{"formula": "Cr2PuO7", "sg": "Cmc21", "xc": "r²SCAN", "magnetic moment [μB/atom]": 0.00}
{"formula": "orthorhombic VMnO3", "sg": "Cmcm", "xc": "r²SCAN", "magnetic moment [μB/atom]": 1.04}
{"formula": "Na2MgZnN2", "sg": "P-4m2", "xc": "r²SCAN", "volume [Å³/atom]": 12.9}
{"formula": "Al2MgO4 spinel", "xc": "diffusion Monte Carlo on cohesion (with LDA's fixed nodes)", "cohesive energy by diffusion Monte Carlo [eV per atom]": 6.11, "measured": "cohesive energy = 6.101 eV per atom"}
{"formula": "CaZnOSe", "sg": "P63mc", "xc": "r²SCAN", "volume [Å³/atom]": 18.7}
{"formula": "tetragonal CuTiAs2", "sg": "P4/nmm", "xc": "GGA-PBE", "magnetic moment [μB/atom]": 0.00}
{"formula": "rhombohedral Rh2YSi", "sg": "R-3m", "xc": "GGA-PBE", "magnetic moment [μB/atom]": 0.00}
{"formula": "orthorhombic CuCa2O3", "sg": "Cmcm", "xc": "r²SCAN", "volume [Å³/atom]": 13.0, "measured": "CuCa2O3 (Immm): volume = 12.56 Å³/atom (diffraction)"}